We ran HSE06+D3(BJ) on the (112̄0) face of Ga₂SiTe (P3m1) (slab thickness = 4.1 Å) and found that its calculated electronic band gap is 2.00 eV. When the (010) face of In₂GaAl₂As₅ (Cm) (slab thickness = 4.1 Å) is calculated with HSE06@PBE, the calculated electronic band gap is 2.34 eV. We ran PBEsol on the (110) face of Heusler LaCu₂In (slab thickness = 7.2 Å) and found that its calculated electronic band gap is 0.00 eV. When WNbVMoO₁₀ (Pmm2) is calculated with HSE06, the calculated electronic band gap is 0.00 eV. We ran PBE on the (110) face of CsNaAu₂ (P4/mmm) (slab thickness = 8.3 Å) and found that its calculated electronic band gap is 0.00 eV. We ran HSE06@PBE on the (10-10) surface of HfSiC2 (P63mc) (8.8 Å film) and found that its calculated electronic band gap is 1.23 eV. We ran r²SCAN on the (001) face of beta-tin silicon (I4₁/amd) (slab thickness = 10.5 Å) and found that its calculated electronic band gap is 0.00 eV. As measured, bulk Si (diamond cubic, Fd-3m) has a band gap of 1.12 eV (300 K, absorptance spectroscopy with Tauc analysis). We ran PBE0@PBE on a sheet of Hf₃S₄Se₂ (C2/m) (1-layer-thick film) and found that its calculated electronic band gap is 2.26 eV.